First-principles data

* ordered MgS₀.₅Te₀.₅ in P4/mmm, 8 GPa: DFT-PBEsol average volume per atom 19.6 Å^3/atom
* C₃Ta₂Zr in P3̄m1, under uniaxial strain of +2.4% in the [0001] direction: r2SCAN+SOC electronic density of states near the Fermi level (within about 0.2 eV) 0.284 states/eV per atom, elastic strain energy 9.539 meV per atom, σ (uniaxial, tension positive) 10.99 GPa
* ordered Ge₀.₁₂₅Si₀.₈₇₅ in Amm2, under uniaxial strain of +0.5% in the [001] direction: DFT-PBEsol computed lowest direct bandgap 0.546 eV
* ScGe2BiO6 in Amm2: DFT-r2SCAN formation energy -1.63 eV per atom
* HgMoTa₂ in Fm3̄m: DFT-PBEsol (remark: doubtful: the cell is unstable against strain in DFT) C11 198.8 GPa, C12 216.2 GPa, C44 69.80 GPa
* Mg2Si in Fm-3m: TPSS lowest zone-center optical phonon frequency (negative if imaginary) 257.0 1/cm
* carbon dioxide in P6₂22: SevenNet-l3i5+D3(BJ) (machine-learned potential) average volume per atom 8.3 Å^3/atom; vs experimental value: CO2 (Pa-3): volume 14.82 Å³/atom (150 K, diffraction)
* O₉Pb₃SnTi₂ in P4mm, ε_biax = +0.75% in the (001) plane: DFT-HSE06 computed lowest direct bandgap 3.245 eV
* Ga₃N₂P in P3m1, ε_biax = +2.4% in the (0001) plane: DFT (LDA) electronic density of states near the Fermi level (within about 0.4 eV) 0.043 states/eV per atom
* FeB-type titanium monosilicide, under uniaxial strain of -1% in the [100] direction: DFT-PBE electronic density of states near the Fermi level (within about 0.2 eV) 0.308 states/eV per atom, elastic strain energy 0.714 meV per atom, σ (uniaxial, tension positive) -1.681 GPa
* Mg₂O₃Zn in P3̄m1: SCAN electron effective mass m* 0.33 m_e
* B2 ruthenium aluminide in Pm3̄m, 3 GPa: DFT-r2SCAN (remark: without LO-TO splitting) highest optical phonon frequency at Γ 333 1/cm